BaMgIn (No. 62) by r2SCAN meta-GGA → barium 5d density of states at the Fermi energy per eV per barium atom 0.98, indium 5s density of states at the Fermi energy per eV per indium atom 0.031, indium 5p density of states at the Fermi energy per eV per indium atom 1.68
ordered Rb₀.₅K₀.₅LiS (No. 99) by r2SCAN meta-GGA → computed minimum direct energy gap 3.55 eV
Hf2CoRh (P4/mmm) by r2SCAN meta-GGA → Bader volume averaged over Hf sites 13.7 Å3, Bader volume averaged over Co sites 17.6 Å3, Bader volume averaged over Rh sites 21.3 Å3
C₇H₅Cl₆OSb (No. 11) by r²SCAN+rVV10 → average volume per atom 16.1 Å³/atom; vs experimental value: volume = 16.57 Å³/atom (123 K, diffraction)